Calculated properties

[r²SCAN] titanium aluminum carbide Ti₂Al₄C₅ (R3̄m): total magnetic moment per atom = 0.00 μ_B/atom
[r²SCAN] LiMg4Cd2Ga (I4/mcm), (301) surface: surface energy σ = 0.73 J m-2
[r2SCAN+rVV10] cesium potassium arsenide CsK₂As (Fm3̄m), (111) surface: valence band maximum below the vacuum level = 1.82 eV
[r²SCAN] ZrO(SeO₃) (Pnma): mean atomic volume = 15.1 Å3/atom
[ensemble Monte Carlo (on r2SCAN's valleys corrected by HSE06)] In8SbP7 (P3m1), bands: hse06, direction: slowest, kelvin: 300, field: 100, length: 50: peak of the electron velocity-field curve along the slowest crystal direction = 2.41 10⁷ cm/s, field E at which electron vd reaches 90% of v_peak (slowest direction) = 7.2 kV/cm, field at the electrons' peak velocity, in the slowest direction = 11 kV/cm, roll-off of electron vd from v_peak at twice the peak-velocity field, slowest transport direction = 31 %, electron drift velocity at 100 kV/cm along the slowest direction = 0.59 10⁷ cm/s, average electron energy at 100 kV/cm along the slowest direction = 0.769 eV
[r²SCAN] Rh₃IrP₄Te₄ (R3): bulk modulus K = 147 GPa
[r²SCAN] scandium tin phosphide ScSnP₂ (R3̄m): D_calc = 4.60 g cm⁻³, decomposition energy (negative if stable) = 201 meV atom⁻¹, cohesive energy of the solid = 4.19 eV atom⁻¹, N(EF) = 0.44 per eV per atom
[r2SCAN+rVV10] SiCO₄ (112) (I4̄): surface energy σ = 1.34 J m-2
[r2SCAN+rVV10, from the Fermi surface] HgBS (R3̄m): mean intraband plasma frequency = 3.62 eV
[G0W0@r2SCAN] TaS₃ (tantalum trisulfide) (C2/m): hot-electron lifetime at 2 eV (G0W0) = 4.8 fs, hot-electron inelastic mean free path at 2 eV calculated with G0W0 = 0.8 nm, hot-electron inelastic mean free path at 5 eV calculated with G0W0 = 0.6 nm, G0W0 quasiparticle lifetime of holes 2 eV below the Fermi level = 9.6 fs, hot-hole inelastic mean free path λh at 2 eV from one-shot GW = 2.0 nm
[r2SCAN+U] CoO2 (C2/m): mean atomic volume = 10.5 Å3/atom [measured: CoO2 (Cm): volume 10.12 Å³/atom (diffraction)]
[GGA-PBEsol] Lu4Sc4OsIr7 (P-43m): enthalpy of formation = -0.85 eV atom⁻¹